Formula & Symmetry & System & experimental value & Method & Remark & Result \\
\hline
LaNiRuGe2 & P4/nmm & - & - & r²SCAN & - & magnetic moment 0.00 μB per atom \\
Ag3TaTe4 & P-43m & - & - & r²SCAN & - & bulk modulus 20 GPa \\
MgNi2O3(O2) & Cmcm & - & - & r²SCAN & the magnetic order is undecided & largest atomic moment 1.16 μB; magnetisation 0.00 T; size of the spin polarisation at Fermi level 0.00 %; lead of parallel spins over the best other order -1 meV per magnetic atom \\
Y₃Cu₇Si₄ (yttrium copper silicide) & C2/m & - & - & r²SCAN & - & formation energy -0.50 eV per atom \\
intermetallic Y₅Sn₄ & Cmce & - & - & r²SCAN & - & density 5.92 g/cm³; energy above competing phases -12 meV/atom; cohesive energy 4.63 eV/atom; states at Fermi level 0.39 per eV per atom \\
BiSc₃S₆ (bismuth scandium sulfide) & C2/c & (001) slab, against: Si & - & r2SCAN+rVV10 & - & semilocal ionisation energy 5.66 eV; semilocal electron affinity 3.75 eV \\
Pb₂VO₂(SeO₃)₂Cl & P2₁ & - & volume = 15.75 Å³/atom (293 K, diffraction) & r²SCAN & - & volume 15.9 Å³ per atom \\
BaTm₂O₄ (barium thulium oxide) & Cmcm & zinc-on-thulium substitution & - & r2SCAN, against HSE06's band edges & 4f levels left out & defect's acceptor level, above the valence-band top 1.16 eV; defect's deepest level, from the nearer band edge 1.16 eV \\
CdI2-type MgI₂ & - & - & - & rev-vdW-DF2 & - & magnetic moment 0.00 μB per atom \\
YNiBC & P4/nmm & (001) surface, slab: large & - & RPBE & - & adsorption energy of S by RPBE -1.25 eV \\
Zn₂Mn₃O₈ (zinc manganese oxide) & C2/m & - & - & r²SCAN & - & bulk modulus 167 GPa \\
massicot (PbO) & - & - & formation enthalpy = -217 kJ/mol, or -1.12 eV/atom (β, orthorhombic) & vdW-DF-cx & - & formation energy -1.14 eV per atom \\
Rb2Te5 & C2/m & - & - & HSE06+D3 & - & volume 36.3 Å³ per atom \\
NASICON-type PbTi₄(PO₄)₆ & - & - & - & r2SCAN+rVV10 & - & density 3.59 g/cm³; energy above competing phases -12 meV/atom; cohesive energy 5.96 eV/atom \\
Co₈Zn₄Ga₃Ge (cobalt zinc gallium germanide) & C2/m & - & - & r²SCAN & - & density 9.02 g/cm³; energy above competing phases 40 meV/atom; cohesive energy 3.58 eV/atom; states at Fermi level 0.39 per eV per atom \\
α-Ti & P63/mmc & (11-20) surface & Ti (P63/mmc): mean surface energy = 1.7 J/m² & r2SCAN+rVV10 & - & surface energy 2.23 J/m² \\
Be₂SnSiP₄ & I4̄ & nitrogen in an interstitial position & - & r2SCAN, against HSE06's band edges & - & defect's donor level, below the conduction-band bottom 0.58 eV; defect's acceptor level, above the valence-band top 1.05 eV; defect's deepest level, from the nearer band edge 0.58 eV \\
NiV₁₅Si₈O₅₆ & R3 & - & - & HSEsol & - & volume 13.3 Å³ per atom \\
ZnWO₄ (zinc tungsten oxide) & C2/m & - & - & r²SCAN & - & magnetic moment 0.00 μB per atom \\
intermetallic MgZr₆₃ & Im3̄m & - & - & GGA-PBEsol & - & magnetic moment 0.00 μB per atom \\
SrSb₂ (strontium antimonide) & C2/m & - & - & r²SCAN & - & formation energy -0.71 eV per atom \\
Ba2Pd7 & R-3m & - & - & r²SCAN & - & formation energy -0.46 eV per atom \\
Sr₄CoO₆ (strontium cobalt oxide) & R3̄c & (101̄0) slab, nonmagnetic calculation & - & r2SCAN+rVV10 & - & work function 4.24 eV \\
Cs₂Li₂ZrS₄ (cesium lithium zirconium sulfide) & C222 & - & - & r2SCAN+rVV10 & - & volume 28.3 Å³ per atom \\
Mg₃SeS₂ & Cc & - & - & r2SCAN+rVV10 & - & formation energy -1.58 eV per atom \\
intermetallic Ta₃Nb₂Re & Cmmm & - & - & r2SCAN+rVV10 & - & density 14.76 g/cm³; energy above competing phases 25 meV/atom; cohesive energy 7.94 eV/atom; states at Fermi level 0.94 per eV per atom \\
chernovite-(Y) (YAsO₄) & - & - & density = 4.87 g/cm³ (chernovite) & r²SCAN & - & density 4.81 g/cm³; cohesive energy 5.68 eV/atom \\
BiBr₂F & Immm & phosphorus in an interstitial position & - & the study of a defect in DD-RSH-CAM (with r2SCAN+rVV10's lattice and size correction) & - & defect's donor level by DD-RSH-CAM, below the conduction-band bottom 1.61 eV; defect's acceptor level by DD-RSH-CAM, above the valence-band top 2.67 eV; defect's deepest level by DD-RSH-CAM, from the nearer band edge 1.61 eV \\
Heusler Pd₂TiSn & - & - & - & r²SCAN & - & magnetic moment 0.00 μB per atom \\
DyFeBr & R-3m & - & - & r²SCAN & 4f moments left out; the magnetic order is undecided & magnetic moment 0.39 μB per atom \\
Mg2Ga2S5 & P-3m1 & - & - & r2SCAN+rVV10 & - & binding energy of a hydrogen-like donor 44.5 meV; orbital radius of a hydrogen-like donor 17.3 Å; static permittivity that screens a point charge 9.4 \\
Zr₃AlC (zirconium aluminum carbide) & Cmcm & - & - & r²SCAN & - & volume 18.2 Å³ per atom \\